First-principles data

Task: estimate the r2SCANh result for trigonal SrZn₁₃S₁₄ (P3, no. 143).
Answer: enthalpy of formation -1.08 eV per atom

Task: estimate the DFT-r2SCAN result for the (011̄2) face of trigonal Fe₂Al (P3̄m1, no. 164).
Answer: surface energy γ 2.31 J m-2

Q: What does DFT-r2SCAN give for the (11-1) surface of PbIn16Se7S16 (C2) (remark: perhaps lowered by a distortion)?
A: The surface energy γ is 0.38 J m-2.

Q: What does DFT-HSE06 give for tetragonal zinc metagermanate (ZnGeO₃) (P4/mbm, no. 127)?
A: The calculated energy band gap is 3.20 eV.

Task: estimate the DFT-r2SCAN result for double perovskite Ba₂SmSbO₆ (remark: 4f moments left out).
Answer: magnetization M 0.00 μB per atom

Q: What does HSE06+D3 give for monoclinic BiCuP₂Se₆ (C2/c, no. 15)?
A: The enthalpy of formation is -0.22 eV per atom.

Q: What does rev-vdW-DF2 give for ilmenite sodium metaantimonate?
A: The enthalpy of formation is -1.70 eV per atom.

Task: estimate the r2SCAN+rVV10 result for CoSe2 (P-3m1).
Answer: mean atomic volume 17.7 Å³ per atom
In experiments on CoSe2 (Pa-3), the volume is 16.76 Å³/atom (diffraction).

Q: What does DFT-r2SCAN give for the (170) surface of SrRuSn2 (Cmcm)?
A: The surface energy γ is 0.84 J m-2.

Task: estimate the DFT-r2SCAN result for Ta3O7I (Cmcm).
Answer: mean atomic volume 16.0 Å³ per atom

Q: What does DFT-r2SCAN give for tetragonal TaZnGa₂ (P4/mmm, no. 123)?
A: The enthalpy of formation is -0.09 eV per atom.

Q: What does r2SCAN+rVV10 give for hexagonal LiV₂Al₂C (P6₃/mmc, no. 194) (remark: the magnetic order is undecided)?
A: The highest magnetic moment on any atom is 0.12 μB, the magnetic polarization J is 0.08 T, the spin polarization ratio at the Fermi energy (absolute value) is 3 % and the lowest energy among non-FM spin configurations, referenced to FM is 4 meV per magnetic atom.

Q: What does r2SCANh give for triclinic Sr₂₃LaPaTe₇O₄₈ (P1̄, no. 2)?
A: The crystal density is 5.60 g/cm^3 and the formation energy ΔEcp relative to the most competing phases is 15 meV per atom.

Q: What does DFT-r2SCAN give for trigonal LiTa₂N₃ (P3₁12, no. 151)?
A: The enthalpy of formation is -1.31 eV per atom.

Q: What does RPBE give for the (110) face of cubic NbIn₄ (Im3̄m, no. 229)?
A: The RPBE-calculated hydrogen adsorption energy ΔE_H* is -0.23 eV, the ΔE_OH* (RPBE) is -0.90 eV and the relative adsorption energy Ead(H) − Ead(OH) at the RPBE level is 0.66 eV.

Q: What does r2SCAN+rVV10 give for antiperovskite Sr3SnO (Pm-3m)?
A: The mean atomic volume is 26.9 Å³ per atom.

Task: estimate the DFT-r2SCAN result for monoclinic Sn₃Ta₇O₂₀ (C2/c, no. 15).
Answer: modulus of rigidity 72 GPa and Young's modulus E 182 GPa

Task: estimate the r2SCAN+rVV10 result for TiNb3S6 (Pm).
Answer: enthalpy of formation -1.37 eV per atom

Task: estimate the DFT-PBEsol result for Y2ScSi2 (P4/mbm).
Answer: mean atomic volume 21.6 Å³ per atom

Q: What does r2SCAN+rVV10 give for Rb4CaCl6 (R-3c)?
A: The bulk modulus B is 19 GPa.

Q: What does LAK give for Si3P4 (Pmn21)?
A: The magnetization M is 0.00 μB per atom.

Task: estimate the DFT-PBEsol result for tetragonal PbBiAlTiO₆ (P4₂/m, no. 84).
Answer: modulus of rigidity 45 GPa and Young's modulus E 112 GPa

Task: estimate the DFT-HSE06 result for monoclinic LuWN₃ (P2₁/m, no. 11).
Answer: calculated energy band gap 2.82 eV

Task: estimate the DFT-r2SCAN result for cubic TiIrBe₂ (Fm3̄m, no. 225).
Answer: magnetization M 0.00 μB per atom

Q: What does DFT-r2SCAN give for the (001) surface of tetragonal LaOF (P4/nmm)?
A: The surface energy γ is 0.87 J m-2.

Q: What does DFT-r2SCAN give for the (110) face of tetragonal Sr₄Hf₃O₁₀ (I4/mmm, no. 139)?
A: The surface energy γ is 1.21 J m-2.

Task: estimate the band alignment in G0W0 (on r2SCAN's bands) result for the (112) face of tetragonal barium carbodiimide (BaCN₂) (I4/mcm, no. 140).
Answer: G0W0 ionization potential of the most stable surface 5.32 eV and EA (G0W0) 0.63 eV

Task: estimate the DFT-r2SCAN result for the (110) face of orthorhombic GdNi₄Al (Cmmm, no. 65) (remark: on the GdNi side of (110), next to Gd and Ni).
Answer: final-state energy for H₂O dissociation onto adjacent sites (r2SCAN) -3.23 eV

Task: estimate the DFT-r2SCAN result for orthorhombic K₃PtO₄ (Pnnm, no. 58).
Answer: weight fraction released as O₂ in the first step 2.1 %

Q: What does DFT-r2SCAN give for the (101) surface of (NH4)3RbSn4Cl8F4 (P1) (remark: perhaps lowered by a distortion)?
A: The surface energy γ is 0.13 J m-2.

Q: What does DFT-r2SCAN give for the (011) surface of Na2Ag2GaAl3O8 (P1) (remark: may be polar)?
A: The surface energy γ is 1.27 J m-2.

Task: estimate the r2SCAN, with the LDA for the positron result for tetragonal CaV₄O₉ (P4/n, no. 85).
Answer: lifetime of delocalized positrons in the perfect lattice 186 ps